Simulation summary

With r²SCAN, we obtain for IMgO6Tl (P312) (remark: without LO-TO splitting) a highest Γ-point phonon frequency of 708 cm-1.
Calculations on Al3Ga2N5 (R3m) with rev-vdW-DF2 (remark: doubtful: it includes the strain energy of another functional's geometry) yield a formation energy per atom of -1.18 eV atom⁻¹.
With vdW-DF-C09, we obtain for BLaN2 (R-3m) a volume per atom of 16.6 Å^3/atom. In experiments on BLaN2 (P-1), the volume is 12.64 Å³/atom (diffraction).
Calculations on SrPb2Bi (P4/mmm) with WC yield a calculated electronic band gap of 0.00 eV.